Simulation summary

At the PBEsol level, Sr2PdZnSi6 in Cm shows a density of states within about 0.2 eV of the Fermi level of 0.244 states/eV per atom.

At the PBEsol level, ordered In0.5Ga0.5Sb in P3m1 ((0001) plane strained biaxially by +1%) shows an energy relative to the unstrained cell of 1.848 meV/atom and a mean in-plane stress, positive in tension of 0.973 GPa.

According to LDA, TaReB4 in P-6m2 has a volume of 9.1 Å³ per atom.

According to WC, cubic diamond (carbon) (at a pressure of 9 GPa) has a volume of 5.6 Å³ per atom. In the lab, C (Fd-3m) at ambient pressure shows a volume of 5.67 Å³/atom (323 K, diffraction).

At the PBE level, Ag5Pb2O6 in P-31m (-3.6% [0001] uniaxial strain) shows a calculated band gap of 0.00 eV. As measured, unstrained Ag5Pb2O6 (P-31m) has a band gap of 0 eV (a metal, no gap).

According to PBE, GeSiO4 in P63 (at 12 GPa) has a lattice constant a of 4.725 Å, a lattice constant c of 8.773 Å, a density of 3.225 g/cm³, a mean distance to the nearest neighbour of 1.619 Å, a shortest distance from O to its first shell of neighbours of 1.582 Å and a longest distance from O to its first shell of neighbours of 1.732 Å.

At the PET-OMAD-S (machine-learned potential) level, cubic aluminium phosphide ([110], [001] shear strain component = +3.38%) shows a lowest optical phonon at the zone centre (negative if imaginary) of 427.9 cm⁻¹.

According to PBEsol, SrCdF4 in R-3m (remark: doubtful) has a hole mass (harmonic mean over directions) of 4.088 m_e.

According to r2SCAN, YAlBN3 in P3m1 has a density of 4.149 g/cm³, a mean distance to the nearest neighbour of 1.787 Å, a lattice constant a of 3.147 Å, a lattice constant c of 7.873 Å and a mean distance from the Y site to its 4 nearest neighbours of 2.161 Å.

According to PBEsol0, CaCdAsCl in P-6m2 has a calculated smallest direct gap of 1.374 eV.

According to r2SCAN+rVV10, HfRuC in P-62m has a calculated band gap of 0.00 eV.

At the LDA level, Ni (nickel) shows an elastic Debye temperature of 539.1 K. Experimentally, Ni (Fm-3m) has a Debye temperature of 390 K (bulk value).

At the MACE-MPA-0 (machine-learned potential) level, HfGeO4 (hafnium germanate) in P-421m ((001) plane strained biaxially by -1.2%) shows a volume of 10.9 Å³ per atom. When unstrained HfGeO4 (I41/a) is measured, the volume is 10.34 Å³/atom (diffraction).

According to PET-OMat-S (machine-learned potential), YSc2In3N6 in C2 has an energy of formation of -0.79 eV per atom.

At the PBEsol level, Al2CoCu in P4/mmm (+2.4% [110] uniaxial strain) shows a lowest optical phonon at the zone centre (negative if imaginary) of 152.2 cm⁻¹.

According to PBE+SOC, CaMoO3 in Pm-3m (at a pressure of 20 GPa) has a volume of 11.3 Å³ per atom. In experiments on CaMoO3 (Pnma) at ambient pressure, the volume is 11.84 Å³/atom (diffraction).

According to r2SCAN, SnZn5S6 in P3m1 (remark: doubtful: it includes the strain energy of another functional's geometry) has an energy of formation of -0.84 eV per atom.

According to MACE-MPA-0 (machine-learned potential), PtNiAl3 in P3m1 has an elastic constant C44 of 79.65 GPa.

At the LDA level, ZnAl2Se4 (zinc aluminum selenide) in I-42m shows a mean electron mass of 0.16 electron masses.

According to PBEsol, CsLaMoO5 in P4/nmm has a lattice constant a of 5.853 Å, a lattice constant c of 8.680 Å, a density of 5.001 g/cm³, a mean distance to the nearest neighbour of 2.068 Å, a shortest distance from Mo to its first shell of neighbours of 1.766 Å and a longest distance from Mo to its first shell of neighbours of 1.879 Å.

At the PBE level, ScGaAl2N4 in Cm shows a mean electron mass of 0.28 electron masses.

According to PBEsol, Cd3Zn3S5Se in P3m1 has an energy of formation of -0.67 eV per atom.

At the PET-OMat-S (machine-learned potential) level, AlGe2TaO6 in Fm-3m (at a pressure of 7.5 GPa) shows a volume of 11.1 Å³ per atom.

At the PBE+U level, ScMn4O8 in P63mc shows a net moment of 1.15 μB per atom.